First-principles data

compound  symmetry  case  method  remark  result  experimental value
YRuGaSb3  I4/mmm  -  r2SCAN+rVV10  -  net magnetic moment 0.0 μB per atom  -
AlB8  Pm  -  DFT-r2SCAN  -  formation energy 0.0 eV per atom  -
Ga2O2(SeO3)  P21/c  -  r2SCAN+rVV10  -  theoretical band gap 4.5 eV  -
BaTmCuFeO5  P4mm  (001) face  r2SCAN+U  may be polar  surface energy 1.2 J/m²  -
gallium niobate  C2/m  -  DFT-HSE06  -  theoretical band gap 5.1 eV  -
RhPdAs  P4/nmm  -  DFT-r2SCAN  -  relative energy of the half-Heusler form 84 meV per atom  -
TiNiSi-type MnCoSi  -  -  DFT-r2SCAN  -  shear modulus 93 GPa; Young's modulus 236 GPa  -
BaMg3O4  P4/nmm  -  DFT-r2SCAN  -  volume 13 Å³ per atom  -
LiBiCdGeTe4  Pmmm  -  r2SCAN+rVV10  -  formation energy -0.3 eV per atom  -
lutetium oxychloride  P4/nmm  (001) face  r2SCAN+rVV10  -  ionization potential 7.8 eV  -
thorium monocarbide  C2/m  (11-1) face  DFT-r2SCAN  -  work function 1.6 eV  -
K3CoTa4Si2O17  C2/m  -  DFT-r2SCAN  -  net magnetic moment 0.0 μB per atom  -
perovskite dysprosium chromite  -  -  r2SCAN+U  -  formation energy -3.3 eV per atom  -
CoInIrS4  P4122  -  r2SCAN+rVV10  -  theoretical band gap 1.0 eV  -
Bi2ZrO5  P2  -  r2SCAN+rVV10  -  volume 15 Å³ per atom  -
Ba2SrAl2N4  P21/c  -  DFT-r2SCAN  -  theoretical band gap 2.3 eV  -
TiMn3RuP4  C2/m  -  r2SCAN+rVV10  -  net magnetic moment 0.0 μB per atom  -
RuCu3Si3  P1  -  DFT-r2SCAN  -  density 6.90 g/cm³; energy above competing phases 153 meV/atom; cohesive energy 4.70 eV/atom; states at Fermi level 0.21 per eV per atom  -
V4Si  P42/m  -  DFT-r2SCAN  -  volume 13 Å³ per atom  -
magnesium thioaluminate  Pna21  -  r2SCANh  -  volume 22 Å³ per atom  MgAl2S4 (Pnma): volume 19.10 Å³/atom (diffraction)
Mg2VO3  Pmma  -  derived from the RPA on the spins' coupling (on r2SCAN+U's orbitals)  -  lead of the best antiparallel order over parallel spins by the RPA 318 meV per magnetic atom  -
MnVF5  C2/c  -  r2SCAN+U  -  largest atomic moment 4.16 μB; magnetisation 0.00 T; lead of parallel spins over the best other order -5.9 meV per magnetic atom  -
Ni2Au  P-3  -  DFT-r2SCAN  the magnetic order is undecided  largest atomic moment 0.85 μB; magnetisation 0.45 T; size of the spin polarisation at Fermi level 66 %; lead of parallel spins over the best other order 0.0 meV per magnetic atom  -
K2Ba2OTe2  I4/mmm  -  DFT-HSE06  -  theoretical band gap 3.2 eV  -